Q: What does r²SCAN give for Sr3B2O6 in No. 58?
A: The atomic volume is 14.5 Å^3/atom.
As measured, Sr3B2O6 (R-3c) has a volume of 13.48 Å³/atom (diffraction).

Task: estimate the r²SCAN result for ZnPd4Si in No. 62.
Answer: atomic volume 14.2 Å^3/atom

Task: estimate the r2SCAN+rVV10 result for SnCd6Hg4Se12 in No. 111.
Answer: atomic volume 28.7 Å^3/atom

Task: estimate the r²SCAN result for Sc5N4 in R-3m.
Answer: atomic volume 12.9 Å^3/atom

Q: What does r²SCAN give for Pt32F in No. 215 (no spin)?
A: The atomic volume is 15.3 Å^3/atom.

Task: estimate the r²SCAN result for chalcopyrite SnBeAs2.
Answer: atomic volume 22.2 Å^3/atom

Q: What does r²SCAN give for Bi2YO4Br in No. 123?
A: The atomic volume is 17.4 Å^3/atom.
Experiment gives Bi2YO4Br (P4/mmm) a volume of 17.10 Å³/atom (diffraction).

Task: estimate the r2SCAN+U result for Mn16GeSi15O48 in No. 1.
Answer: atomic volume 11.5 Å^3/atom